Simulation summary

Formula	Symmetry	System	Theory	Remark	Result	experiment
C15 ZrMo2	Fd-3m	+0.8% equibiaxial strain in (001)	PET-OMat-S (machine-learned potential)	without LO-TO splitting	highest zone-center phonon 317 cm⁻¹	-
NaScZn4As4	P2/m	-	GGA-PBEsol	-	mean distance from the As site to its 7 nearest neighbours 2.662 Å	-
ordered NiSn0.5Si0.5	Pmm2	fixed Ni2GeSi cell	r2SCAN meta-GGA	-	density of states within about 0.2 eV of the Fermi level 0.263 states/eV per atom; mean Fermi velocity 6.705 10⁵ m/s	-
GdMn2Sb2	P-3m1	at p = 6 GPa	r2SCAN meta-GGA	-	calculated band gap 0.00 eV	-
LuSiGeNbO8	I-4m2	-	GGA-PBE	-	static dielectric constant 17.3	-
TlMnHf2F11	C2/m	-	PBE+U	-	largest spin moment on one atom 4.700 μB	-
LaCo8Si5	I4/mcm	-	GGA-PBE	-	lattice constant a 7.782 Å; lattice constant c 11.52 Å	-
MgZr2N3Cl	P4/mmm	-	GGA-PBEsol	-	shear modulus (Hill average) 75.23 GPa; Young's modulus (Hill average) 196.0 GPa; elastic constant C11 373.6 GPa; elastic constant C12 86.56 GPa; elastic constant C13 54.84 GPa; elastic constant C33 353.6 GPa	-
ordered CeCl1.5Br1.5	Pm	uniaxial [010] strain of -2.4%	GGA-PBE	-	magnetic moment 0.25 μB per atom	-
TaVSe5	Pmn21	-	GGA-PBE	doubtful	electron effective mass 1.53 electron masses	-
PbSi2C2Sn	P3m1	uniaxial [0001] strain of -2.4%	rev-vdW-DF2	-	lattice constant a 3.164 Å; lattice constant c 22.61 Å; density 6.880 g/cm³; mean distance to the nearest neighbour 2.119 Å; shortest distance from Sn to its first shell of neighbours 2.252 Å; longest distance from Sn to its first shell of neighbours 2.332 Å	-
HfSn4S10	P-3m1	-	GGA-PBEsol	-	calculated band gap 0.92 eV	-
L12 Fe3Ni	Pm-3m	uniaxial [001] strain of -0.5%	GGA-PBE	-	magnetic moment 1.72 μB per atom	-
Bi4PO4Cl	C2/m	-2% equibiaxial strain in (001)	MACE-MPA-0 (machine-learned potential)	-	volume 19.7 Å³ per atom	-
LuTaO4	P2/c	-	GGA-PBE	doubtful	lattice constant a 5.034 Å	a = 5.237, b = 5.424, c = 5.058 Å (M'-type fergusonite, P2/a, ceramic, P2/a setting, powder XRD, on the paper's own axes)
LiInW2O8	P2	-	r2SCAN meta-GGA	doubtful: it includes the strain energy of another functional's geometry	formation energy -2.29 eV per atom	-
LuCo9Si4	I4/mcm	-	GGA-PBE	-	lattice constant a 7.669 Å; lattice constant c 11.41 Å	-
Au5Ag6Sb3	P3m1	-	SevenNet-0 (machine-learned potential)	without LO-TO splitting	highest zone-center phonon 150 cm⁻¹	-
Cd3ZnSe3Te	P3m1	-	GGA-PBEsol	-	elastic constant C13 35.41 GPa; elastic constant C33 88.53 GPa; elastic constant C44 13.56 GPa; Poisson's ratio (Hill average) 0.355; longitudinal speed of sound in a polycrystal 3.612 km/s; transverse speed of sound in a polycrystal 1.714 km/s	-
W2MoC3	P-6m2	uniaxial [11-20] strain of -1%	r2SCAN meta-GGA	-	volume 10.4 Å³ per atom	-
cesium silver bismuth bromide (Cs2AgBiBr6)	P4/mmm	uniaxial [100] strain of +4.5%	PET-OMAD-S (machine-learned potential)	-	volume 37.2 Å³ per atom	-
GeSb2SeTe3	Cm	-1% equibiaxial strain in (010)	DFT-LDA	-	energy relative to the unstrained cell 1.525 meV/atom; mean in-plane stress, positive in tension -0.886 GPa	-
ordered Hf0.25Zr0.75O2	P-4m2	-	HSE06@PBE	-	calculated band gap 6.17 eV	-
NbMoCN	Pmn21	-	GGA-PBEsol	doubtful: it includes the strain energy of another functional's geometry	energy relative to the P3m1 order with 25% unlike pairs 16.55 meV/atom	-
Zr2Nb3C2N3	R3m	-1% equibiaxial strain in (11-20)	r2SCAN meta-GGA	-	lattice constant c 38.60 Å; density 7.695 g/cm³; mean distance to the nearest neighbour 2.215 Å; shortest distance from Nb to its first shell of neighbours 2.180 Å; longest distance from Nb to its first shell of neighbours 2.306 Å; strain normal to the (11-20) plane 0.665 %	-
InPb4Te5	I4/mmm	-	r2SCAN meta-GGA	-	lattice constant a 4.579 Å; lattice constant c 32.51 Å; density 7.705 g/cm³; mean distance to the nearest neighbour 3.224 Å; shortest distance from Pb to its first shell of neighbours 3.238 Å; longest distance from Pb to its first shell of neighbours 3.280 Å	-
Si3Ge2Sn	Imm2	+2.4% equibiaxial strain in (001)	LAK	-	calculated band gap 0.50 eV	-
MgSn5O6	Cm	-	PBE0@PBE	-	calculated smallest direct gap 2.515 eV	-
Cs2ZrI6	Fm-3m	-0.8% biaxial strain in the (001) plane	PET-OMAD-S (machine-learned potential)	-	energy relative to the unstrained cell 0.340 meV/atom; mean in-plane stress, positive in tension -0.162 GPa	-
YPd3	Pm-3m	fixed YAl3 cell	GGA-PBEsol	-	mean distance to the nearest neighbour 2.985 Å; mean distance from the Pd site to its 12 nearest neighbours 2.985 Å	-
Ge2Si	I4/mmm	-	GFN1-xTB (tight binding)	-	density of states within about 0.2 eV of the Fermi level 0.444 states/eV per atom; mean Fermi velocity 9.330 10⁵ m/s; energy relative to the Pm structure 501.4 meV/atom	-
rock salt hafnium nitride	-	at p = 6 GPa	MACE-MPA-0 (machine-learned potential)	without LO-TO splitting	highest zone-center phonon 415 cm⁻¹	-